Computed values

Crystal	Symmetry	Case	Theory	Remark	V/N [Å³ per atom]	measured
Ti5Mg2	C2/m	+1.5% uniaxial strain along [010]	r²SCAN	-	18.2	-
C18H16S2	P21/c, No. 14	at 3 GPa	r2SCAN+rVV10	-	8.4	C18H16S2 (P21/c) at ambient pressure: volume 10.58 Å³/atom (300 K, diffraction)
TiPd3	Pmmn	-	MEAM (force field)	-	14.9	TiPd3 (Pm-3m): volume 13.94 Å³/atom (diffraction)
V3CoNi2Si3	P3m1	-	GGA-PBEsol	-	13.2	-
TaWIrRh5	Amm2, No. 38	-	PET-OMat-S (machine-learned potential)	-	14.6	-
W2MoSe3STe2	P1, No. 1	Cm order with 17% unlike pairs	r2SCAN+D3(BJ)	-	22.0	-
Al7P2As3N2	R3m, No. 160	-	GFN1-xTB (tight binding)	-	18.9	-
CuCr2IO6	R3, No. 146	-	CHGNet 0.3.0 (machine-learned potential)	-	11.5	-
YNi4GaAl2	R-3m, No. 166	-	MACE-MPA-0 (machine-learned potential)	-	14.7	-
C14H14Cl2N2OZn	P-1	-	r2SCAN+D3(BJ)	-	10.6	volume 11.29 Å³/atom (293 K, diffraction)
CaCoSb2	P4/nmm, No. 129	at 4 GPa	LDA	-	20.3	-
La3SiN	Cmcm	-	GGA-PBEsol	-	23.6	-
YAuO2	P63/mmc, No. 194	-	PET-OMAD-S+D3(BJ) (machine-learned potential)	-	15.8	-
YPd2Zn	Pmma, No. 51	-	r²SCAN	-	18.8	-
K2Ti4O9	C2/m	-	SevenNet-l3i5 (machine-learned potential)	-	13.8	-
gamma-MnS	P63mc	at 1.5 GPa	SevenNet-0 (machine-learned potential)	not the ground state	22.0	MnS (F-43m) at ambient pressure: volume 21.95 Å³/atom (diffraction)